LiIrSi2O6 (No. 146) / MACE-MPA-0 (machine-learned potential) / cell volume per atom: 8.7 Å³ per atom
VPd4Si5 (No. 156) / DFT-PBEsol / cell volume per atom: 15.7 Å³ per atom
Fe6CoMn2Ni3 (No. 99) / PET-OMat-S (machine-learned potential) / cell volume per atom: 11.2 Å³ per atom
Cu2CdHfSe4 (I-42m), -1% uniaxial strain along [001] / hybrid DFT (HSE06) / cell volume per atom: 24.7 Å³ per atom
CuFeBr2I2 (No. 1), -1% isotropic strain within the (001) plane / MACE-MPA-0 (machine-learned potential) / cell volume per atom: 36.7 Å³ per atom
VTi2C2 (P63/mmc) / DFT-PBEsol / cell volume per atom: 11.4 Å³ per atom
Ga2Y3N5 (No. 12) / DFT (r2SCAN) / cell volume per atom: 13.2 Å³ per atom
KBe4As3 (No. 123) / hybrid DFT (HSE06) / cell volume per atom: 17.4 Å³ per atom
MoCo3 (No. 139) / DFT-PBEsol / cell volume per atom: 11.2 Å³ per atom; vs experiment: MoCo3 (P63/mmc): volume 11.69 Å³/atom (diffraction)
SrSnSb2O8 (No. 12) / DFT (r2SCAN) / cell volume per atom: 15.2 Å³ per atom
ilmenite cadmium metastannate (No. 148), 6 GPa / DFT (LDA) / cell volume per atom: 12.0 Å³ per atom
Zr8Ir5RhCo2 (No. 8) / PET-OMat-S (machine-learned potential) / cell volume per atom: 18.0 Å³ per atom